At the r2SCAN+rVV10 level, a single Mo adatom on Ru(0001) with 0.25 ML Pt substituted into the top layer (remark: the program warned about an electronic state; the added element's arrangement is assumed) shows a shortest interatomic distance to Ru at the top of the lowest hopping barrier of 2.14 angstrom, an adatom z coordinate at the saddle point of the easiest hop, with the clean surface's topmost atom at z = 0 of 1.70 angstrom, a Bader charge at the transition state of the lowest-barrier hop of 0.61 e and an abs(μ_spin) on the adatom (Hirshfeld, easiest-hop saddle) of 0.00 μ_B.
According to PBE0-D3(BJ), gaseous [BCl2(NEt2)]2 has a B-Cl internuclear separation (center-ligand) of 1.831 angstrom, a shortest B-N bond length (center to ligand) of 1.610 angstrom, a maximum B-N distance between the central atom and its ligands of 1.618 angstrom, a q(B) of the central atom, IAO of 0.21 e, a Q_Bader of the central B of 2.08 e and an interatomic distance between the two central atoms of 2.200 angstrom.
At the optB88-vdW//rev-vdW-DF2 level, Al(CH3CH(CH2)CH3)2(Cp)* → Al(CH3CH(CH2)CH3)(Cp)* + CH3CH(CH2)CH3* on the Al/Co-terminated CoAl(110) surface (remark: this method puts whole depositions too far uphill; the program warned about an electronic state) shows an energy change of the surface reaction, each species adsorbed on its own of -0.43 eV.
At the HSE06 on r2SCAN geometries level, an O atom (bonded to 2 Ga and 1 Zn; 2.92 Å from the defect) at an O vacancy holding two H (charge 0; as two H on metals; the missing O was bonded to 1 In, 1 Ga and 2 Zn; nearest metals Zn at 2.0 Å, Zn at 2.0 Å, Ga at 2.5 Å, In at 2.8 Å and Zn at 3.1 Å) in amorphous In-Ga-Zn-O (In:Ga:Zn = 2:1:2) (remark: such values missed their lab check; a learned potential made the glass; includes a lasting rearrangement of the glass) shows a C_Q(¹⁷O) of 5.77 MHz.
At the PBEsol on r2SCAN+rVV10 geometries level, an unsupported 8-cation-layer HfO2 (100) slab cleaved from the tetragonal P42/nmc phase (indexing cell: 3.6 × 3.6 × 5.2 Å, in-plane lattice: relaxed, reference area: as cut, surfaces: bare) (remark: not checked against measurements) shows an energy of the uncleaved crystal above the bulk monoclinic phase (space group P21/c) of 134.8 meV per cation.
According to HISS, near-interfacial interstitial H in a stack of nitrided SiO2 on the polar faces of 4H-SiC (4.9 Å into the 4H-SiC from interface 1, the Si face, (0001), of 4H-SiC against nitrided SiO2, bonded to 1 C + 1 Si at charge +1, bonded to 2 Si at charge -1, Fermi level at the VBM of 4H-SiC, against H2 molecules) (remark: one site in one model; not checked against measurements) has a formation energy (q = +1) of -0.04 eV and a formation energy (q = 0) of 3.14 eV.
At the optB88-vdW//rev-vdW-DF2 level, the reaction CCHCHCHCCHCHC* → CHCHCHC* + CCHCHC* on Rh(111) precovered with 3.0 I per nm² (1.01 nm² cell) (remark: the same calculation in rev-vdW-DF2 missed its lab check on clean surfaces' barriers) shows a forward activation barrier from the adsorbed reactant of 1.06 eV, an Ea of the reverse step, with the products adsorbed apart as the reference of 1.17 eV and a transition-state energy relative to that on the clean surface, both referenced to the gas phase of 0.50 eV.
At the HSE06-D3(BJ)//r2SCAN+rVV10 level, the reaction Hf(OCH3)4* → Hf vacancy + Hf(OCH3)4(g) at a top Hf atom (originally bonded to 6 F) on HfF4(100) slab (1.52 nm² surface cell) (remark: not checked against measurements; a state may be metastable) shows an energy cost of releasing the etch product from the surface into the gas phase of 3.82 eV.
Experiment gives Mg4Rh7As6 (Im-3m) a = 8.066 Å (X-ray diffraction). At the r2SCAN level, Mg4Rh7As6 [Im-3m] shows a unit-cell edge length a of 8.085 angstrom.
At the CCSD(T)//PBE0-D3(BJ) level, the gas-phase reaction Y(SH)3 → Y(SH)2 + SH (remark: not checked against measurements) shows a bond dissociation energy at 298 K (as an enthalpy) of 395.5 kJ/mol.
According to DD-RSH-CAM, In on Ge's site in rutile GeO2 [P42/mnm] (remark: a further charge may be stable; this method missed its lab check) has a most positive thermodynamically stable charge state of 0.00 e and a lowest stable charge state of -1 e.
According to ωB97M-V/SMD//B3LYP-D4, the aqueous reaction Hf(OH)3-OSi(OH)3 + HCl (Hf–O cleavage, Hf silicate cluster model) (via initial addition of the incoming ligand to the metal, 1 M etchant as a preformed complex, 3 added explicit waters) (remark: this method missed its lab check; the change with temperature is unreliable; rough, as its top isn't a saddle; the metal has fewer neighbors than in many solids, so may react far more easily than its film; the metal may hold too few waters; ωB97M-V's barriers on metals are below measured ones; forms with a further bridge, which can be much lower, were left out) has a largest free energy barrier at 80 °C measured from the reactants or any preceding minimum of 77.0 kJ/mol and a log10 of the pseudo-first-order Eyring rate constant per bond in s⁻¹ at 80 °C and 1 mol/L preassociated etchant of 1.5.
At the RPBE on r2SCAN+rVV10 geometries level, single Zn atom on free-standing ML 1H-MoSe2 with one empty Se column (remark: the same calculation in r2SCAN+rVV10 missed its lab check) shows an E_ads at the most favorable site, referenced to the isolated atom, positive for binding of -0.29 eV, an ETS (through-sheet penetration, free atom = 0) of 2.85 eV, a most favourable site energy, adatom on the perfect sheet taken as zero of 0.15 eV and an ETS for penetration vs. adatom on the pristine sheet of 2.72 eV.
According to r2SCAN on r2SCAN+rVV10 geometries, a surface Si atom (bonded to 3 Si and 4 Ti, and to O of the adsorbate; level with the adsorbate-free surface's top heavy atom) beside intact adsorbed HCOOH on bare C54-TiSi2(001) (coverage 0.64 per nm²) (remark: the thin slab distorts; the surface is metastable, as it has a lower form) has a ground-state Bader charge of Si of 0.13 e and a Bader charge of Si with the core hole (hole charge included) of -0.42 e.
According to r2SCAN, an O atom (bonded to 3 Ga; 3.85 Å from the defect) at interstitial H (charge +1; as a hydroxyl; nearest metals Zn at 2.4 Å, Ga at 2.6 Å, Ga at 2.6 Å, Zn at 2.8 Å and Zn at 2.8 Å) in amorphous Ga-Zn oxide (Ga:Zn = 5:1) (remark: such values missed their lab check; a learned potential made the glass) has a C_Q(¹⁷O) of 5.20 MHz and a quadrupolar asymmetry of 0.57.
At the r2SCAN+rVV10 level, the reaction Ga(CH3)3(g) → Ga(CH3)2* + CH3* (dissociative adsorption) at the two atoms of one dimer (bare Si and bare Si) on otherwise hydrogen-covered silicon (001)-(2×1) surface (2.36 nm² surface cell) (remark: this method missed its lab check on barriers; no saddle was found) shows an activation barrier relative to the start of the reaction pathway of 0.00 eV.
According to HSE06, Ru(i) in wurtzite GaN [P63mc] (in the energetically most favorable arrangement on its migration route) (remark: not checked against measurements) has a relaxation volume for q = +2, EF at the VBM of 13.2 Å³ and a defect relaxation volume in charge state +2 at EF = E_CBM of 25.4 Å³.
At the PBE0-D3(BJ)//ωB97X-D3(BJ) level, the gas-phase ion-pair dissociation e⁻ + Si(SiH3)Cl3 → Si(SiH3)Cl2⁺ + Cl⁻ + e⁻ (remark: not checked against measurements) shows a thermodynamic threshold (T = 0 K) of 8.32 eV.
At the r2SCAN level, a free-standing 0.46 nm thick (111) film of Mo3Si [Pm-3n] (7 atomic layers, both faces Si-terminated, 300 K, current along [10-1], by projection on atomic spheres) shows a relative contribution of atomic layer 1 from the top (silicon) to the ballistic conductance of 0.9 %, a relative contribution of atomic layer 2 from the top (molybdenum) to the ballistic conductance of 34.4 %, a relative contribution of atomic layer 3 from the top (silicon) to the ballistic conductance of 1.1 %, a relative contribution of atomic layer 4 from the top (molybdenum) to the ballistic conductance of 24.0 %, a relative contribution of atomic layer 5 from the top (silicon) to the ballistic conductance of 0.9 % and a relative contribution of atomic layer 6 from the top (molybdenum) to the ballistic conductance of 37.6 %.
At the r2SCAN level, an O atom (neighbours Ga at 1.86 Å (which has 4 O), Ga at 1.89 Å (3 O), Ga at 1.97 Å (4 O); 2.46 Å from the defect) at an O vacancy (charge +1; the missing O was bonded to 2 Ga and 2 Zn; nearest metals Ga at 1.8 Å, Ga at 2.0 Å, Zn at 2.5 Å, Zn at 2.5 Å and Zn at 2.8 Å) in amorphous Ga-Zn oxide (Ga:Zn = 2:1) (remark: not checked against measurements; a learned potential made the glass; this form is never the stable one in HSE06) shows an A_iso(¹⁷O) of -172 MHz, a smallest-magnitude principal value of the ¹⁷O hyperfine tensor of -161 MHz, a ¹⁷O hyperfine tensor eigenvalue of second-largest magnitude of -162 MHz and a ¹⁷O hyperfine principal value (largest in magnitude) of -194 MHz.
At the r2SCAN level, the 11 non-hydroxyl O atoms (those within 4 Å of the defect) at interstitial H (charge +1; as a hydroxyl; nearest metals Ga at 2.3 Å, Zn at 2.4 Å, Zn at 2.7 Å, Zn at 2.7 Å and Ga at 3.2 Å) in amorphous In-Ga-Zn-O (In:Ga:Zn = 1:3:2) (remark: not checked against measurements; a learned potential made the glass; without the cell's charged background, about 0.2 eV higher per unit of positive charge) shows an average initial-state O 1s BE shift vs. the same atoms in the defect-free cell of 0.16 eV.
At the ωB97M-V//ωB97X-D3(BJ) level, the gas-phase dissociation Au(PH3)⁺ → Au + PH3⁺ (remark: not checked against measurements) shows a dissociation energy at 0 K of 4.14 eV.
At the HSE06 level, cubic GaPdLi2 [F-43m] (remark: not checked against measurements) shows a ballistic-limit conductance per cross-sectional area, current crossing the (001) plane of 0.942 ×10¹⁵ S/m², a ballistic-limit conductance per cross-sectional area, current crossing the (110) plane of 0.895 ×10¹⁵ S/m², a ballistic-limit conductance per cross-sectional area, current crossing the (111) plane of 0.915 ×10¹⁵ S/m² and a mean ballistic G/A, averaged over all planes of 0.916 ×10¹⁵ S/m².
At the r2SCAN+rVV10 level, a Fe monomer on Cu(111) (remark: this method missed its lab check on metal adatoms) shows an adatom binding energy relative to the free atom (negative = bound) of -3.021 eV.
At the r2SCAN + a Boltzmann size-effect model level, CrB-type HfAl [Cmcm] ((100) top surface, current along [001], single crystal with fully diffuse surfaces) (remark: not checked against measurements; its bulk resistivity comes from a calculation that missed its lab check) shows a line resistivity at 295 K (5 nm CD, aspect ratio 1) of 62.9 micro-ohm cm, a line resistivity at 295 K (10 nm CD, aspect ratio 1) of 50.3 micro-ohm cm and a line resistivity at 295 K (20 nm CD, aspect ratio 1) of 43.4 micro-ohm cm.
According to LDA, wurtzite-type Al0.67Sc0.33N doped with beryllium on 2.08% of the cation sites and oxygen on 2.08% of the anion sites (stress-free, Al31Sc16BeN47O SQS supercell, one configuration) has a piezoelectrically stiffened longitudinal sound velocity along the c axis of 8.49 km s⁻¹.
At the PBE0-D3(BJ) level, gaseous CF3Cl shows a C-F internuclear separation (center-ligand) of 1.322 angstrom, a C-Cl internuclear separation (center-ligand) of 1.755 angstrom, a q(C) of the central atom, IAO of 0.87 e and a Q_Bader of the central C of 2.08 e.
According to HSE06, a Ge vacancy near the interface of pseudomorphic Si0.5Ge0.5 on Si(001) (4.9 Å into the Si0.5Ge0.5 from interface 1, at a site bonded to 2 Ge + 2 Si) (remark: one site in one model) has a spin-only total magnetic moment of the supercell, charge state 0 of 0.00 μ_B and a shortest distance between neighbouring atoms across the vacancy, Si-Ge, charge state 0 of 2.84 angstrom.
At the HSE06 level, interstitial O in amorphous InGaZnO4 (cooled at 270 K/ps) (at a site where it rests at charge 0 as a peroxide ion, with O bonded to Ga at 2.05 Å, and O bonded to Zn at 1.98 Å, In at 2.28 Å, In at 2.29 Å) (remark: a learned potential made the glass; not checked against measurements, and a related check on crystals missed; a single hole may be bound too weakly; one site in one model; includes a lasting rearrangement of the glass; a lower form of another sort isn't counted) shows a transition level ε(1-/0) measured down from the CBM of 0.85 eV, a transition level ε(2-/1-) measured down from the CBM of 1.56 eV, an acceptor ionization energy (1-/0) of 1.68 eV and a transition level ε(2-/1-) measured from the VBM of 0.97 eV.
At the r2SCAN+rVV10//rev-vdW-DF2 level, the surface reaction CH3CHO(ads) + O(ads) → CH2CHO(ads) + OH(ads) on Mo(110) (remark: not checked against measurements) shows an energy change of the surface reaction, each species adsorbed on its own of 0.62 eV.
At the r2SCAN+rVV10 level, a Hf atom (in C12H14Hf; bonded to 10 C, and to O of the surface) of the adsorbed product of the step O-Hf(MeCp)2(OMe)* + H → O-Hf(MeCp)2* + MeOH (earlier: Hf(MeCp)2Me(OMe) binds at O-H and loses Me as CH4) on SiO2(101) (α-cristobalite, single SiOH: 4.9 nm⁻²) (coverage = 0.61/nm2) (remark: the product may have lower forms) shows a shortest Hf–C bond length of 2.44 angstrom, a longest Hf–C bond length of 2.53 angstrom, a d(Hf–O_surf) of 2.02 angstrom and a z coordinate relative to the highest non-hydrogen atom of the slab without adsorbate of 2.0 angstrom.
According to r2SCAN, V_O in a-In-Ga-Zn-O (In:Ga:Zn = 3:1:1) (average for O sites with 3 In nearest neighbors) (remark: a learned potential made the glass; not checked against measurements) has a relative site energy versus the average O site (q = +2) of -0.11 eV.